Formula, Symmetry, System, Functional, Remark, Result, measured
monoclinic ordered PdNiGe0.5Si1.5, Pm, -, PBE, -, shortest distance from Ge to its first shell of neighbours 2.421 Å; longest distance from Ge to its first shell of neighbours 2.690 Å, -
CdSiSeTe2, -, "two-dimensional structure, +0.5% in-plane uniaxial strain perpendicular to the shortest lattice vector", MACE-MPA-0 (machine-learned potential), -, "energy relative to the unstrained cell -3.195 meV/atom; uniaxial stress, positive in tension -1.798 N/m", -
tetragonal niobium phosphide, I41md, -, PBEsol, -, shear modulus (Hill average) 110.6 GPa; Young's modulus (Hill average) 280.6 GPa; elastic constant C11 347.5 GPa; elastic constant C12 173.7 GPa; elastic constant C13 130.7 GPa; elastic constant C33 278.1 GPa, "C11 = 350 GPa (tetragonal non-centrosymmetric, single crystal, 77 K, ultrasound pulse-echo), C33 = 280 GPa (tetragonal, 1.8 K, ultrasound pulse-echo with density)"
trigonal Co2Pd, P-3m1, -, PBEsol, -, calculated band gap 0.00 eV, -
cubic Cs2LiIrC6N6, Fm-3m, +2.4% biaxial strain parallel to (001), PBEsol, without LO-TO splitting, top optical phonon 2218 cm-1, -
tetragonal ordered Ba0.5Ca0.5WO4, I-4, at p = 15 GPa, r²SCAN, -, mean electron mass 2.16 m_e, -
hexagonal PdNi2, P63/mmc, at p = 7.5 GPa, PBEsol, -, net moment 0.47 μB/atom, -
monoclinic InSbSeTe2, Cm, -, rev-vdW-DF2, -, calculated band gap 0.00 eV, -